Q: What does DFT-r2SCAN give for Hg2Sn2AsSb3 (Fmm2)?
A: The volume is 33.3 Å³/atom.

Task: estimate the DFT-HSE06 result for monoclinic Sc4N2Se3 (#12).
Answer: energy of formation -1.96 eV/atom

Q: What does DFT (LDA) give for monoclinic Ge2HfCl7F (#8) (remark: doubtful)?
A: The hole mass (harmonic mean over directions) is 2.307 m_e.

Q: What does DFT-PBEsol give for monoclinic Rb2Al2BiAsH2 (#6)?
A: The volume is 25.5 Å³/atom.

Task: estimate the HSE06+BSE result for cubic perovskite rubidium cadmium chloride.
Answer: refractive index at 589 nm with excitons 1.905
As measured, RbCdCl3 (Pnma) has a refractive index of 1.694 (powder, at 589 nm, least principal value, grain immersion in white light).

Task: estimate the revTPSS result for rhombohedral Cd2InSbO6 (#146).
Answer: hole mass (harmonic mean over directions) 2.267 m_e

Q: What does PBEsol+DMFT give for orthorhombic Ca2MgCo2 (#71) (constrained to the Ca2MgRh2 lattice)?
A: The theoretical band gap is 0.00 eV.

Task: estimate the PET-MAD-S 1.6 (machine-learned potential) result for tetragonal TaRh2Al (#123).
Answer: volume 14.5 Å³/atom

Task: estimate the PBEsol+DMFT result for trigonal CoAg2AuIn2 (#156) (constrained to the CoAg2CuIn2 lattice).
Answer: largest lasting moment of a d shell in the paramagnet 1.228 μB, largest instantaneous moment of a d shell 1.661 μB and mass enhancement of the quasiparticles 3.393

Q: What does DFT-PBEsol give for tetragonal CoPd6Al (#123) (remark: not the ground state)?
A: The net moment is 0.00 μB/atom.

Q: What does r2SCAN+rVV10 give for rhombohedral Pd2NiIn4 (#166)?
A: The density of states within about 0.2 eV of the Fermi level is 0.462 states/eV per atom.

Task: estimate the MS1 result for CePd2Zn3 (P6/mmm).
Answer: density of states within about 0.2 eV of the Fermi level 1.171 states/eV per atom, spin polarisation near the Fermi level 54.56 % and largest spin moment on one atom 0.813 μB